Simulation summary

- SeTeW (P6₃mc), two-dimensional (2D) nanosheet, 1 monolayer: r2SCAN meta-GGA (remark: doubtful) EA 4.0 eV
- zinc-blende CdO, (110) slab, 10.6 Å thick: r2SCAN meta-GGA (remark: doubtful: it includes the strain energy of another functional's geometry) surface energy per unit area 1.0 J m-2 [measured: CdO (Fm-3m): mean surface energy = 0.5 J/m² (rough surface enthalpy from heat of dissolution of powder, heat of solution calorimetry)]
- tetradymite-type Sb2SeTe2 (R-3m), neutral Te vacancy, 35-atom cell: HSE06@PBE (remark: doubtful: the step to a band edge, which was taken from another method's bands, may not hold here) theoretical widest band gap in the vicinity of the Fermi level 0.206 eV, theoretical HOMO-LUMO gap 0.206 eV [measured: undoped Sb2SeTe2 (R-3m): band gap = 0.34 eV (296 K, optical transmission)]
- Al₅GaN₆ (Cm), carbon-for-nitrogen substitution (CN) (site 6 of 6), doped with 16.7% carbon: DFT (PBE) cell length a 16.68 Å, unit-cell edge length b 3.111 Å, cell parameter along the c axis 5.139 Å, mean distance between the dopant and its 4 nearest neighbours 2.004 Å, relative variation of the volume per atom 2.652 %
- AuGaLi₄Mg₂ (R3m): SevenNet-l3i5 (machine-learned potential) C44 10.49 GPa
- Ag₂Sc (I4/mmm), hafnium-for-scandium substitution (HfSc), doped with 20% hafnium: DFT (PBE) DOS near E_F (about ±0.4 eV) 0.424 states/eV per atom
- Co₃Mn (Pm3̄m), (111) slab, 3.9 Å thick: RPBE (remark: doubtful) DOS near E_F (about ±0.2 eV) 2.192 states/eV per atom
- Bi₂Sb₂Se₃Te₃, iodine-for-tellurium substitution (ITe) (site 2 of 3) in a sheet, site fraction 1/6: HSEsol theoretical widest band gap in the vicinity of the Fermi level 0.852 eV, theoretical HOMO-LUMO gap 0.000 eV
- L12-ordered Fe₃Pt, (111) slab, 6.5 Å thick: DFT (PBE) workfunction 4.8 eV
- wurtzite MgO, (101̄0) slab, 5.7 Å thick: rigid-ion Morse (force field) surface energy per unit area 1.2 J m-2 [measured: MgO (Fm-3m): mean surface energy = 1 J/m² (298 K, in vacuum)]
- AsIn₄P₃ (Amm2): PBE+D3 (remark: doubtful: it includes the strain energy of another functional's geometry) E_f -0.2 eV per atom
- cubic Ag₂O, neutral lithium in an interstitial position (Liᵢ), Ag-rich case, periodic cell with 24 atoms: DFT (PBEsol) energy of formation -1.3 eV
- As₄Br₄NbTaV₂, two-dimensional (2D) nanosheet: DFT (PBEsol) DOS near E_F (about ±0.4 eV) 0.672 states/eV per atom, spin polarization P close to the Fermi level -9.05 %, maximum atom-resolved spin moment 0.641 Bohr magnetons, mixing enthalpy ΔH_mix with respect to VNbAs₂Br₂ and VTaAs₂Br₂ in the same 2D structure -1.040 meV per atom
- GdLuO₃ (P3m1): MACE-MPA-0 (machine-learned potential) Voigt–Reuss–Hill shear modulus 36.68 GPa, Young's modulus (Voigt–Reuss–Hill average) 101.8 GPa, C11 251.4 GPa, C12 154.4 GPa, C13 101.6 GPa, C33 187.2 GPa
- CaSb₂Zn₂ (P3̄m1): SevenNet-0 (machine-learned potential) volume per atom 26 Å^3/atom [measured: volume = 25.50 Å³/atom (diffraction)]
- HfNW (P31m): DFT-LDA DOS near E_F (about ±0.4 eV) 0.315 states/eV per atom